First-principles data

PET-OMat-S (machine-learned potential) gives CdFe<sub>6</sub>Si in R-3m, no. 166 an elastic constant C44 of 44.13 GPa, a Poisson's ratio (Hill average) of 0.179, a longitudinal speed of sound in a polycrystal of 3.656 km/s, a transverse speed of sound in a polycrystal of 2.287 km/s and an elastic Debye temperature of 325.1 K.
PBE+U gives V<sub>6</sub>K<sub>2</sub>O<sub>13</sub> in C2/m, no. 12 a largest spin moment on one atom of 1.220 μB.
DFT-r2SCAN gives Ni3AgIn4 in Im-3m (+0.75% shear strain between [001] and [110]) a mean distance to the nearest neighbour of 2.757 Å, a shortest distance from Ag to its first shell of neighbours of 2.757 Å and a longest distance from Ag to its first shell of neighbours of 2.777 Å.
DFT-PBEsol predicts that Ag2Cu2O3 in I41/amd (at 9 GPa) (remark: doubtful) has a net moment of 0.05 μB per atom.
MACE-MPA-0 (machine-learned potential) predicts that Pb<sub>2</sub>RuLiO<sub>6</sub> in R3, no. 146 (remark: doubtful: it relaxed to a cell whose proportions differ from the given one's by over 8%) has a lowest optical phonon at the zone centre (negative if imaginary) of 68.37 cm⁻¹.
DFT-PBEsol gives Ba<sub>3</sub>GeAlSn<sub>2</sub> in Imm2, no. 44 (-4.5% uniaxial strain along [100], other dimensions held) a density of states within about 0.2 eV of the Fermi level of 0.521 states/eV per atom, an energy relative to the unstrained cell of 16.31 meV/atom and a uniaxial stress, positive in tension of -3.610 GPa.
WC predicts that D03 GaFe<sub>3</sub> has a density of states within about 0.2 eV of the Fermi level of 0.856 states/eV per atom, a mean Fermi velocity of 2.519 10⁵ m/s, a spin polarisation near the Fermi level of -38.02 % and a largest spin moment on one atom of 2.357 μB. Experiment gives it an ordered moment of 2.5 μB (for Fe).
SevenNet-l3i5+D3(BJ) (machine-learned potential) gives C<sub>3</sub>H<sub>3</sub>BrN<sub>2</sub>S<sub>3</sub> in P2<sub>1</sub>/m, no. 11 (remark: doubtful: it relaxed to a cell whose proportions differ from the given one's by over 8%) a volume of 15.2 Å³ per atom.
LAK predicts that Ta<sub>2</sub>SiGe<sub>3</sub> in C2, no. 5 has a density of states within about 0.2 eV of the Fermi level of 0.255 states/eV per atom.
vdW-DF-cx gives Zn<sub>2</sub>PbBaO<sub>2</sub>S<sub>2</sub> in P3m1, no. 156 an energy of formation of -1.52 eV per atom.
MACE-MPA-0 (machine-learned potential) predicts that Cd5BeS3Te3 in Cm has a lowest optical phonon at the zone centre (negative if imaginary) of 27.72 cm⁻¹.
DFT-PBEsol gives Hf3VFe4 in P4/mmm (remark: without LO-TO splitting) a top optical phonon of 296 cm⁻¹.